Formula  Space group  System  Theory  Remark  Result  expt.
MoIr3  P63/mmc  -  r2SCAN+SOC  -  density of states within about 0.4 eV of the Fermi energy 0.620 states/eV per atom  -
Tl5F3Br2(010) surface  C2/m, #12  d_slab = 8.6 Å  HSE06  -  IP 5.90 eV  -
RhPtGe2(010) surface  Pmn2_1, #31  d_slab = 5.5 Å  r2SCAN+SOC  -  work function 4.85 eV  -
Cs2NiP2S6  P21/c  neutral S-on-P antisite, 44-atom cell  HSE06  -  calculated largest spacing between adjacent energy levels near the Fermi level 1.803 eV; calculated HOMO-LUMO gap 1.803 eV; cell spin magnetic moment 7 μB; maximum local spin moment 1.585 μB  -
BeCu2I4  I-42m  -  SevenNet-0 (machine-learned potential)  -  formation energy -0.46 eV/atom  -
ordered MgIn1.5Ga0.5O4  R-3m, #166  V_Ga[0], 56-atom supercell  DSH  doubtful  calculated largest spacing between adjacent energy levels near the Fermi level 1.946 eV; calculated HOMO-LUMO gap 1.946 eV  -
NbRuGe  P-6m2, #187  Ru_Ge[0], 36-atom supercell  r2SCAN+D3(BJ)-ATM  -  density of states within about 0.4 eV of the Fermi energy 0.606 states/eV per atom  -
CSiO4  P2_1, #4  V_O[0] (site 2 of 4), 24-atom supercell, referenced to the pure elements  PBEsol  -  E_f 4.49 eV  -
Li2PbO3 (lithium metaplumbate)  -  (010) thin film, roughly 14 Å in thickness, outermost Pb sites occupied by Sn  HISS+SOC  -  EA 4.39 eV  -
MnFeB2(010) surface  Amm2, #38  d_slab = 8.7 Å  HISS  doubtful: it includes the strain energy of another functional's geometry  E_surf 2.82 J/m²  -
NiIn2GeO6  R3  neutral Ni-on-Ge antisite, 40-atom cell  LDA  -  cell spin magnetic moment 8 μB; maximum local spin moment 1.526 μB  -
Mg5YAg6  P2/m  -  BEEF-vdW  -  density of states within about 0.4 eV of the Fermi energy 0.367 states/eV per atom  -
CoNi(001) surface  C2/m, #12  d_slab = 11.3 Å  PBEsol  -  density of states within about 0.2 eV of the Fermi energy 1.167 states/eV per atom; spin polarization near EF -73.65 %; maximum local spin moment 1.736 μB  -
CrCuAl  P4/nmm, #129  -  PBEsol  -  elastic constant C33 242.3 GPa; elastic constant C44 114.8 GPa; Poisson's ratio (Voigt–Reuss–Hill average) 0.269; longitudinal sound velocity vl (polycrystalline) 6.799 km s⁻¹; polycrystalline shear wave velocity 3.819 km s⁻¹; Debye temperature derived from elastic moduli 550.0 K  -
TaNbP2  C2  -  PET-MAD-S 1.6+D3(BJ) (machine-learned potential)  -  formation energy -1.11 eV/atom  -
Mg7AgSi4  Cm  far pair  LDA  doubtful: it includes the strain energy of another functional's geometry  defect–defect interaction energy (negative if attractive) 0.091 eV  -
TiSnPtS6  Cm  neutral Pt interstitial, 27-atom cell  HSE06  -  calculated largest spacing between adjacent energy levels near the Fermi level 0.595 eV; calculated HOMO-LUMO gap 0.000 eV  -
NbPd2  I4/mmm  (110) surface, 4.7 Å film  optB88-vdW  doubtful: it includes the strain energy of another functional's geometry  E_surf 1.85 J/m²  -
CdCN2  R-3m  -  r2SCAN+D3(BJ)  -  V/N 13.1 Å^3/atom  volume = 13.10 Å³/atom (diffraction)
Ca5N2S2  C2/m  -  HSE06  -  V/N 20.7 Å^3/atom  -
Ta4W3  Cm, #8  -  r²SCAN  -  calculated E_gap 0.00 eV  -
ordered In2Al2.5Ga0.5As4Bi  C2, #5  -  PBEsol  -  E_mix (ref. In2Al3As4Bi and In2Ga3As4Bi, both I-4m2) -2.191 meV atom⁻¹  -
TiWCo3Al3  P-4m2, #115  Ni_Co (next to 4 Al, 4 Co and 4 W), 1/12 substitution  PET-OMat-S (machine-learned potential)  -  substitution energy E_sub -0.09 eV  -
MgY2GeO6(11-20) surface  R-3, #148  d_slab = 5.4 Å  HSE06  -  nearest-neighbor distance averaged over all atoms 1.939 Å; vertical distance between the film's topmost and bottommost nuclei 4.975 Å; shortest interatomic distance d_min 1.788 Å  -